Calculated properties

Calculations on alpha-Cd3TeO6 with HSE06 hybrid DFT yield a volume of 13 Å³ per atom.

Calculations on realgar (As4S4) [P21/c] with r2SCAN+rVV10 yield a theoretical least direct gap of 1.98 eV.

Calculations on CaZrN2(10-14) surface [#166] with r2SCAN meta-GGA yield a surface energy of 1.1 J/m².

Calculations on BaAg3Cd2(11-20) surface [#191] with r2SCAN meta-GGA yield a work function of 3.5 eV.

With r2SCAN+rVV10, we obtain for ZnRh2O4 spinel(3 1 1) surface a surface energy of 2.1 J/m².

With r2SCAN meta-GGA, we obtain for Li2CoIn8 [#123] a formation energy of -0.1 eV per atom.

Calculations on AgAlTeS [#24] with r2SCAN meta-GGA yield a volume of 26 Å³ per atom.

Calculations on NdMo6Se8 [#148] with DFT (PBEsol) yield an energy to lift an f electron into the empty bands, in the Hubbard-I limit of 6.1 eV.

Calculations on La2Ge2Se [#166] with r2SCAN+D4 yield a formation energy of -1.4 eV per atom.

With HSE06 hybrid DFT, we obtain for thiogallate-type CdAl2Se4 a theoretical band gap of 3.1 eV. In the lab, it shows a band gap of 3.08 eV (13 K, optical energy gap).

With r2SCAN+rVV10, we obtain for CuGaTeS [#9] a formation energy of -0.5 eV per atom.

With r2SCAN meta-GGA, we obtain for AuSi [#63] a least Grüneisen parameter of a zone-centre line above 50 cm⁻¹ of -0.59, a highest zone-centre line's Grüneisen parameter of 0.39, a highest zone-centre line's slope with pressure of 5.52 cm⁻¹ per GPa, a highest vibration at Γ, without the longitudinal shift of 421 cm⁻¹, a highest Raman-active line's slope with pressure of 5.52 cm⁻¹ per GPa and a bulk modulus under hydrostatic pressure of 30 GPa.

Calculations on ThHg6 [#123] with r2SCAN meta-GGA yield a density of 13.24 g/cm³, an energy above competing phases of 13 meV/atom, a cohesive energy of 1.40 eV/atom and a states at Fermi level of 0.44 per eV per atom.

Calculations on Ca5ScO6 [#12] with r2SCAN meta-GGA yield a volume of 13 Å³ per atom.

Calculations on Nb3B4 [#71] with r2SCAN meta-GGA yield a width of the hyperbolic range of photon energy of 0.00 eV, a chroma C* of 1, a lightness L* of 76, a least plasma energy over polarisations of 5.46 eV, a ratio of the second-greatest to the greatest of the three principal plasma energies of 0.90 and a transmittance of daylight through a film 10 nm thick of 24 %.

With r2SCAN meta-GGA, we obtain for NdHf2N3(0001) surface [#164] a work function of 3.4 eV.

Calculations on B1 InN with Meep, on r2SCAN with the gap of HSE06 yield a contrast of the mask's dense lines of 95.4 % and a mask's difference in best focus between two pitches of 4.4 nm.

Calculations on Ti2MoCu [#123] with r2SCAN meta-GGA yield a theoretical band gap of 0.0 eV.

Calculations on Ca2TeCl2 [#166] with HSE06+D3 yield a magnetic moment of 0.0 μB per atom.

Calculations on LiMn2Ni9 [P4/mmm] with r2SCAN meta-GGA yield a magnetic moment of 1.0 μB per atom.

Calculations on Hf4CO [#14] with r2SCAN+rVV10 yield a width of the hyperbolic range of photon energy of 0.00 eV, a chroma C* of 4, a lightness L* of 71, a redness a* of 3, a yellowness b* of 2 and a least plasma energy over polarisations of 2.40 eV.

With r2SCAN with the gap of HSE06, with independent particles, we obtain for TlNi3O6 [#12] a film's extinction coefficient k at 365 nm of 1.13 and a film's refractive index n at 365 nm of 3.15.

With r2SCAN meta-GGA, we obtain for MgIr6Al5 [#71] a volume of 14 Å³ per atom.

Calculations on ScBC [Cmcm] with isotropic Eliashberg theory in r2SCAN yield a superconducting temperature by isotropic Eliashberg theory of 0.0 K.